Compound	Symmetry	Case	Functional	Remark	Result	experiment
ScAlN₂	R3̄m	point defect Si_N, 7.14% Si-doped	r2SCAN	-	calculated largest energy gap near the Fermi level 0.432 eV; calculated E_LUMO − E_HOMO 0.000 eV	-
GeSi5	P3m1	neutral F interstitial, 24-atom cell	GFN1-xTB (tight binding)	-	calculated largest energy gap near the Fermi level 0.502 eV; calculated E_LUMO − E_HOMO 0.000 eV	-
Na₂HgO₂	I4/mmm	neutral point defect Liᵢ, 25 atoms per supercell	PBE	-	calculated largest energy gap near the Fermi level 1.684 eV; calculated E_LUMO − E_HOMO 0.000 eV	-
GeSi₂	P3m1	point defect As_Si (next to 4 Si), on 1 of 16 sublattice sites	HSE06	-	calculated largest energy gap near the Fermi level 0.472 eV; calculated E_LUMO − E_HOMO 0.000 eV	-
LiF	Fm3̄m	-	HSE06	-	calculated largest energy gap near the Fermi level 11.12 eV; calculated E_LUMO − E_HOMO 11.12 eV	band gap = 13.6 eV (direct)
wurtzite CdS	P6₃mc	-	PBE	-	calculated largest energy gap near the Fermi level 1.191 eV; calculated E_LUMO − E_HOMO 1.191 eV	band gap = 2.4 eV (greenockite)
Sc₃InN₄	R3̄m	-	r2SCAN	-	calculated largest energy gap near the Fermi level 1.041 eV; calculated E_LUMO − E_HOMO 1.041 eV	-
Sr₃As₂O₈	R3̄m	-	r2SCAN	-	calculated largest energy gap near the Fermi level 5.027 eV; calculated E_LUMO − E_HOMO 5.027 eV	-
NaYS₂	R3̄m	point defect Cd_Na, 25% Cd-doped	PBE0	-	calculated largest energy gap near the Fermi level 2.725 eV; calculated E_LUMO − E_HOMO 0.000 eV	NaYS2 (R-3m): band gap = 4.01 eV (doped, band edge in photoluminescence excitation)
Cs3AlF6	Fm-3m	H substituting for F, 1 in 24	PBE0@PBE	-	calculated largest energy gap near the Fermi level 6.658 eV; calculated E_LUMO − E_HOMO 6.658 eV	-
K2MnV2O7	P-421m	neutral K vacancy, 24-atom cell	HSE06	doubtful	calculated largest energy gap near the Fermi level 1.666 eV	-
MgCdZnTe3	P3m1	neutral Zn-on-Cd antisite, 24-atom cell	r2SCAN+D4	-	calculated largest energy gap near the Fermi level 1.631 eV; calculated E_LUMO − E_HOMO 1.631 eV	-
ZrSiC₂	R3m	point defect Sb_Zr (site 1 of 4), 25% Sb-doped	PBE	-	calculated largest energy gap near the Fermi level 0.348 eV; calculated E_LUMO − E_HOMO 0.000 eV	-
Hg2Al3InSe8	C2	-	HSE06@PBE	-	calculated largest energy gap near the Fermi level 2.127 eV; calculated E_LUMO − E_HOMO 2.127 eV	-
Mo₄SSe₇	Pm	point defect Cl_Se (site 5 of 7), on 1 of 14 sublattice sites	r2SCAN+rVV10	-	calculated largest energy gap near the Fermi level 0.697 eV; calculated E_LUMO − E_HOMO 0.000 eV	-
cubic Y₂O₃	-	point defect Sc_Y (site 2 of 2), on 1 of 16 sublattice sites	r2SCAN	-	calculated largest energy gap near the Fermi level 4.579 eV; calculated E_LUMO − E_HOMO 4.579 eV	undoped Y2O3 (Ia-3): band gap = 5.6 eV (approximate value)
β-Ge₃N₄	P6₃/m	neutral point defect V_Ge, 28 atoms per supercell	PBEsol	-	calculated largest energy gap near the Fermi level 1.357 eV; calculated E_LUMO − E_HOMO 0.000 eV	-
Sn₂GeSiO₈	C2	neutral point defect Geᵢ, 24 atoms per supercell	r2SCAN+rVV10	-	calculated largest energy gap near the Fermi level 1.795 eV; calculated E_LUMO − E_HOMO 1.795 eV	-
ZnIn₂S₄	-	neutral point defect V_In (4-fold site) in a sheet, 28 atoms per supercell	PBE+D3	-	calculated largest energy gap near the Fermi level 1.894 eV; calculated E_LUMO − E_HOMO 0.000 eV	-
HfZrSi2O8	I-4m2	-	PBE0	-	calculated largest energy gap near the Fermi level 7.212 eV; calculated E_LUMO − E_HOMO 7.212 eV	-
beta-Si₃N₄	-	-	RPBE	-	calculated largest energy gap near the Fermi level 4.348 eV; calculated E_LUMO − E_HOMO 4.348 eV	Si3N4 (amorphous): band gap = 5.0 eV (298 K)
Ba₂CaWS₆	I4/m	-	PBE	-	calculated largest energy gap near the Fermi level 0.313 eV; calculated E_LUMO − E_HOMO 0.313 eV	-
GaAlN₂	Pmn2₁	point defect Ge_Ga, on 1 of 8 sublattice sites	PBEsol	-	calculated largest energy gap near the Fermi level 2.719 eV; calculated E_LUMO − E_HOMO 0.000 eV	-
Ga₂SeS	-	free-standing 2D crystal	HSE06	-	calculated largest energy gap near the Fermi level 2.562 eV; calculated E_LUMO − E_HOMO 2.562 eV	-